When MgLi2GeS2Se2 [#5] is calculated with LDA (remark: doubtful), the conduction-band effective mass is 0.28 m₀. When InGa2Al [Pmmm] is calculated with optB88-vdW (remark: doubtful: it includes the strain energy of another functional's geometry), the ΔHf is 0.1 eV per atom. When TiGa [P4/mmm] is calculated with r2SCAN, the density ρ is 5.749 g/cm3, the mean NN distance is 2.817 Å, the unit cell dimension a is 2.829 Å and the mean bond length between the Ga site and its 12 nearest neighbours is 2.921 Å. When Au6Mg3Ca2Li [#65] is calculated with HSE06, the average volume per atom is 20 Å3/atom. We ran r2SCAN on CaSrSF2 [#123] (2/2 superlattice) and found that its average volume per atom is 18 Å3/atom. When CdZnBe2Te4 [#7] is calculated with SevenNet-0 (machine-learned potential), the ΔHf is -0.4 eV per atom. We ran mBEEF on HgAg2SiS3Te [#8] and found that its ΔHf is -0.3 eV per atom. When baddeleyite-type LuOF is calculated with r2SCAN, the εs is 10. When Sn2ZrC3 [#44] is calculated with HSE06, the computed lowest direct bandgap is 1.991 eV. When CsKF2 [R-3m] is calculated with LDA, the computed energy band gap is 5.9 eV. When theta-Al2O3 ((001) in-plane biaxial strain of +2%) is calculated with rigid-ion Morse (force field), the average volume per atom is 9 Å3/atom. As measured, unstrained Al2O3 (C2/m) has a volume of 9.37 Å³/atom (diffraction). We ran B1WC on MgSO4 [#82] (-1% uniaxial deformation along [001]) and found that its average volume per atom is 18 Å3/atom. As measured, unstrained MgSO4 (Pnma) has a volume of 11.39 Å³/atom (300 K, diffraction). When InN (-0.8% uniaxial deformation along [11-20]) is calculated with AM05, the E_strain is 0.465 meV/atom and the applied uniaxial stress (σ > 0 for tension) is -1.184 GPa. When HfCaN2 [#129] is calculated with optB88-vdW, the bulk elastic modulus is 123 GPa. When NiCo2YB [#123] (using the YRh2NiB cell parameters) is calculated with r2SCAN+rVV10, the net magnetic moment μ is 0.6 μB/atom. When AgRh2Y3 [#123] ((001) in-plane biaxial strain of -0.75%) is calculated with WC, the E_strain is 1.125 meV/atom and the average in-plane stress (tensile positive) is -1.088 GPa.